Computed values

formula	symmetry	system	method	result	observed
lead cadmium iodide Pb2CdI6	P-31m	under biaxial strain of -0.75% in the (0001) plane	HSE06+D3	calculated smallest direct gap 3.352 eV; strain energy 0.122 meV/atom; mean in-plane stress σ∥ (positive = tensile) -0.274 GPa	-
CdI2-type SiS2	P-3m1	[11-20] axis strained uniaxially by +1%	vdW-DF3-opt2	calculated smallest direct gap 1.893 eV	-
Cd3SnS2Te2	P3m1	at 6 GPa	LAK	calculated smallest direct gap 0.855 eV	-
BaAu2SiO3Se	P1	-	HSE	calculated smallest direct gap 2.360 eV	-
ordered Cs0.5Na0.5MgSb	P-3m1	-	sX-LDA	calculated smallest direct gap 1.467 eV	-
yttrium copper tin sulfide Y3CuSnS7	P6_3	-	r²SCAN	calculated smallest direct gap 1.842 eV	-
ScAsO4	P2/c	-	vdW-DF3-opt1	calculated smallest direct gap 3.090 eV	-
SiO2	C2221	-	DD-r²SCANH	calculated smallest direct gap 10.57 eV	SiO2 (P42/mnm): optical gap 8.75 eV (single crystal, 290 K, optical absorption threshold)
wurtzite ZnTe	P6_3mc	0.5 GPa	r²SCAN	calculated smallest direct gap 1.887 eV	ZnTe (P63mc): band gap 2.3 eV (nanostructure, micro-photoluminescence of single nanowires at room temperature)
Al3GaO4	P1	-	GGA-PBEsol	calculated smallest direct gap 2.474 eV	-
wurtzite CdS	-	[1-100] axis strained by -1.5%, remaining dimensions unchanged	mBJ	calculated smallest direct gap 2.681 eV	unstrained CdS (wurtzite, P63mc): band gap 2.42 eV (at Γ)
ordered Ba0.5Sr0.5SeO4	R-3	-	HISS+SOC	calculated smallest direct gap 7.423 eV; directionally averaged hole effective mass (harmonic mean) 2.658 m₀; Voigt–Reuss–Hill shear modulus 18.88 GPa; E_Hill 49.34 GPa; elastic stiffness constant C11 71.37 GPa; elastic stiffness constant C12 37.70 GPa	-
calcium vanadium oxide Ca2V2O7	P-1	-	HSEsol	calculated smallest direct gap 4.558 eV	band gap 2.67 eV (powder, UV-visible absorption edge)
rubidium beryllium chloride RbBeCl3	Cmc2_1	-	HSE	calculated smallest direct gap 6.816 eV	-
sodium copper vanadium selenide NaCu2VSe4	P-42m	-	GGA-PBEsol	calculated smallest direct gap 0.907 eV	-
wurtzite BeS	P63mc	at 16 GPa	HSE12s	calculated smallest direct gap 6.305 eV	-
TlMgZnBO3Br2	R3	-	HSE	calculated smallest direct gap 5.133 eV	-
CuAu-ordered GaAlN2	P-4m2	+1.12% shear strain between [100] and [001]	HSEsol	calculated smallest direct gap 4.115 eV	-
MgInNO	Pmc2_1	-	HSE	calculated smallest direct gap 1.787 eV	-
Ga3Al2P4N	R3m	-	HSE	calculated smallest direct gap 0.328 eV; directionally averaged hole effective mass (harmonic mean) 0.286 m₀	-
GaAl2As2Sb	I-4m2	[100] axis strained uniaxially by +2.25%	PBEsol+D3	calculated smallest direct gap 0.771 eV	-
Ag2HgSiSTe3	Cm	-	HSE	calculated smallest direct gap 1.123 eV; directionally averaged hole effective mass (harmonic mean) 0.257 m₀	-
Cs2MgH4	I4/mmm	-2.4% biaxial strain in the (100) plane	HISS	calculated smallest direct gap 4.694 eV	-
Li3LaSb2	P-3m1	-	HSE	calculated smallest direct gap 1.109 eV	-
BaAg2SiS2Te2	C2	-	HSE	calculated smallest direct gap 1.716 eV	-
InAl5As3Sb3	P3m1	-	r²SCAN-L	calculated smallest direct gap 0.642 eV	-
magnesium telluride MgTe	F-43m	[001] axis strained uniaxially by -2.4%	mTASK	calculated smallest direct gap 5.271 eV	unstrained MgTe (F-43m): band gap 3.5 eV (quoted in the Experimental column of Table 1)
GaSc2Al3N6	P3m1	-	revPBE0	calculated smallest direct gap 3.308 eV	-
intermetallic TaRhPb	F-43m	at the lattice parameters of TaRhSn	HSE	calculated smallest direct gap 2.160 eV	-
stannite Cu2CdSnS4	I-42m	+3.6% uniaxial strain along [100]	B1WC	calculated smallest direct gap 1.046 eV; strain energy 3.622 meV/atom; uniaxial tensile stress (negative in compression) 1.668 GPa	unstrained Cu2CdSnS4 (tetragonal, I-42m): band gap 1.39 eV
wurtzite ZnS	P63mc	at 2 GPa	r²SCAN	calculated smallest direct gap 2.905 eV	ZnS (2H, P63mc) at ambient pressure: band gap 3.91 eV (2 K, gap at Gamma)
scandium indium yttrium nitride Sc2InYN4	P2/m	-	GGA-PBEsol	calculated smallest direct gap 0.694 eV	-